Simulation summary

Compound	Space group	Case	Theory	Remark	Result	expt.
BiAuO2	#11	-	r2SCAN	with spin-orbit coupling	energy above competing phases 66 meV/atom	-
In12P10S3	#146	light: lamp, lifetime: 1, gap: G0W0, bands: semilocal	AMSET (on r2SCAN's bands)	-	mobility of electrons in the cell 1062.1 cm²/(V s); mobility of holes in the cell 82.6 cm²/(V s)	-
ScAlSiO5	#2	-	r2SCAN	-	computed least direct gap 4.93 eV	-
Gd2Mg2O5	#164	-	r2SCAN	-	volume 13.0 Å³ per atom	-
MgB2C6	P21/c	-	diffusion Monte Carlo on cohesion (with LDA's fixed nodes, against r2SCAN)	-	correction by diffusion Monte Carlo to the cohesive energy -0.12 eV per atom	-
santarosaite (copper(II) metaborate)	-	-	r2SCAN+U+rVV10	-	volume 8.8 Å³ per atom	volume 8.82 Å³/atom (diffraction)
Tl2MgSnTe4	P2/m	-	r2SCAN+rVV10	-	energy of formation -0.46 eV per atom	-
Nb2MnB2	P4/mbm	-	PBEsol	-	density 7.90 g/cm³; states at Fermi level 0.52 per eV per atom	-